Simulation summary

Within GGA-PBEsol, orthorhombic silver copper sulfide (Cmcm, No. 63) (+2.25% biaxial strain in the (100) plane) is found to have an energy difference ΔE with respect to the unstrained lattice of 2.406 meV atom⁻¹.

Within SevenNet-l3i5 (machine-learned potential), orthorhombic PZT 50/50 (Amm2, No. 38) (+2% uniaxial strain along [100]) is found to have a cell volume per atom of 14.4 Å³/atom.

B2NP (R3m) (+1.6% uniaxial strain along [0001]) was studied in PET-MAD-S 1.6 (machine-learned potential), where its cell volume per atom equals 8.9 Å³/atom.

Within GGA-PBE, monoclinic Bi2MnSe4 (C2/m, No. 12) (-1.5% biaxial strain in the (001) plane) is found to have a net spin moment of 0.71 μB per atom.

Pd2Ni2SiGe3 (Pm) (+1.5% biaxial strain in the (001) plane) was studied in LDA, where its density of states N(E) averaged over approximately E_F ± 0.2 eV equals 0.291 states/eV per atom.

hexagonal Nb3Mn3YGe6 (P6mm, No. 183) (+1.6% biaxial strain in the (0001) plane) was studied in GGA-PBEsol, where its unit cell dimension a equals 5.467 Å, its lattice parameter c equals 8.269 Å, its ρ equals 7.511 g cm⁻³, its mean nearest-neighbour distance equals 2.568 Å, its minimum first-shell coordination distance d_min of Nb equals 2.731 Å and its maximum first-shell Nb–neighbour separation r_max equals 2.831 Å.

Within HSE, tetragonal TiPbCaSrO6 (I-4, No. 82) (-2.25% biaxial strain in the (001) plane, other dimensions held) is found to have a calculated electronic band gap of 3.38 eV.

Within LDA, cubic Al2Mo (Fm-3m, No. 225) is found to have a density of states N(E) averaged over approximately E_F ± 0.2 eV of 1.275 states/eV per atom and an average band velocity magnitude at E_F of 3.536 10⁵ m/s.

Within r²SCAN, orthorhombic Ga4PAs3 (Amm2, No. 38) (+1.5% biaxial strain in the (001) plane) is found to have a lowest optical phonon frequency at Γ (imaginary shown as negative) of 67.38 1/cm.

monoclinic Sn2Mn3V3 (Pm, No. 6) (+2% uniaxial strain along [010]) was studied in GGA-PBEsol (remark: doubtful), where its cell volume per atom equals 14.1 Å³/atom.

Within GGA-PBEsol, monoclinic SnGe2Si3N8 (Pm, No. 6) (at 10 GPa) (remark: doubtful) is found to have a hole effective mass m_h* harmonically averaged over directions of 1.971 m_0.

orthorhombic AsNbO4 (Cmmm, No. 65) was studied in GGA-PBEsol, where its hole effective mass m_h* harmonically averaged over directions equals 1.565 m_0, its Voigt–Reuss–Hill shear modulus equals 79.82 GPa, its VRH Young's modulus equals 206.2 GPa, its Poisson's ratio (Hill) equals 0.292 and its longitudinal acoustic velocity (polycrystalline average) equals 7.085 km/s.

Within GGA-PBEsol, stishovite (SiO2) (P42/mnm) is found to have a cell volume per atom of 7.9 Å³/atom. In experiments on it, the volume is 7.77 Å³/atom (diffraction).

fluorite-type CoSi2 (Fm-3m) (-2% biaxial strain in the (001) plane) was studied in GFN1-xTB (tight binding), where its cell volume per atom equals 13.6 Å³/atom. Experimentally, unstrained CoSi2 (Fm-3m) has a volume of 12.87 Å³/atom (diffraction).

Within GGA-PBE, rhombohedral NbAlMg2O6 (R3, No. 146) (R3 order with 46% unlike pairs) is found to have a unit cell dimension a of 5.091 Å, a lattice parameter c of 14.01 Å, a ρ of 4.191 g cm⁻³ and a mean nearest-neighbour distance of 1.931 Å.

orthorhombic NbW2TiO8 (Pmmm, No. 47) (+3% uniaxial strain along [010]) was studied in GGA-PBEsol, where its calculated electronic band gap equals 0.00 eV.

trigonal ZnMgO2 (P3m1, No. 156) (+0.75% biaxial strain in the (11-20) plane) was studied in PET-MAD-S 1.6 (machine-learned potential), where its cell volume per atom equals 11.9 Å³/atom.

Within PET-OMat-S (machine-learned potential), orthorhombic VInO3 (Pnma, No. 62) is found to have a Voigt–Reuss–Hill shear modulus of 58.64 GPa, a VRH Young's modulus of 158.3 GPa, a Poisson's ratio (Hill) of 0.349, a longitudinal acoustic velocity (polycrystalline average) of 6.380 km/s, a speed of sound (shear waves, polycrystal) of 3.070 km/s and a Debye temperature derived from elastic moduli of 456.4 K.

cubic NbLaBa2O6 (Fm-3m, No. 225) was studied in GGA-PBE, where its ρ equals 5.973 g cm⁻³, its mean nearest-neighbour distance equals 2.261 Å, its unit cell dimension a equals 8.750 Å and its average nearest-neighbor distance at the 6-coordinate La site equals 2.368 Å. In the lab, it shows a = 8.592 Å (cubic).

orthorhombic Ti3SrBa2O9 (Pmm2, No. 25) (-1% uniaxial strain along [100]) was studied in r²SCAN, where its maximum first-shell Ba–neighbour separation r_max equals 2.916 Å and its average strain perpendicular to the loading direction equals 0.360 %.

Within GGA-PBE, tetragonal CrWO6 (P4/mmm, No. 123) (at 3 GPa) (remark: doubtful) is found to have a cell volume per atom of 12.7 Å³/atom.

Within MACE-MPA-0 (machine-learned potential), rhombohedral SnRu4Si3 (R3, No. 146) is found to have a bulk modulus B_0 of 163 GPa.

hexagonal HgNaSb (P63/mmc, No. 194) was studied in GGA-PBE (remark: doubtful: the smearing may have much effect on the result), where its speed of sound (shear waves, polycrystal) equals 1.222 km/s and its Debye temperature derived from elastic moduli equals 130.4 K.

cubic TaTi (Pm-3m, No. 221) was studied in PW91 (remark: doubtful: it includes the strain energy of another functional's geometry), where its energy difference ΔE with respect to the P-6m2 phase equals -37.45 meV atom⁻¹.

Within PET-OMat-S (machine-learned potential), monoclinic GeSi3O8 (C2/m, No. 12) (+1.6% biaxial strain in the (001) plane) is found to have a cell volume per atom of 8.6 Å³/atom.

Ta2WCo9 (P-3m1) was studied in SevenNet-l3i5 (machine-learned potential), where its cell volume per atom equals 11.9 Å³/atom.

Within GGA-PBE, tetragonal PbTa2SiGe4 (P-42m, No. 111) (+2% biaxial strain in the (001) plane) is found to have a calculated electronic band gap of 0.00 eV.

T-YTaO4 (I41/a) was studied in r2SCAN+rVV10, where its hole effective mass m_h* harmonically averaged over directions equals 1.991 m_0.

trigonal CuAgBr2 (P3m1, No. 156) was studied in PW91, where its calculated lowest direct bandgap equals 0.386 eV.

Within WC, monoclinic Mn2CaO4 (C2/c, No. 15) is found to have a CBM effective mass of 1.32 m_0.

trigonal GaIn2ScN4 (P3m1, No. 156) (+2.4% biaxial strain in the (0001) plane) was studied in CHGNet 0.3.0 (machine-learned potential), where its energy difference ΔE with respect to the unstrained lattice equals 7.579 meV atom⁻¹ and its direction-averaged in-plane stress σ_ip (positive for tension) equals 3.491 GPa.

Within GGA-PBEsol, orthorhombic TlSbHf2O6 (Amm2, No. 38) is found to have a CBM effective mass of 0.36 m_0.